Compound; System; observed; Functional; Volume [Å³ per atom]
NiAs-type MoN; external pressure of 10 GPa; MoN (P63mc) at ambient pressure: volume = 10.01 Å³/atom (diffraction); PET-OMat-S (machine-learned potential); 10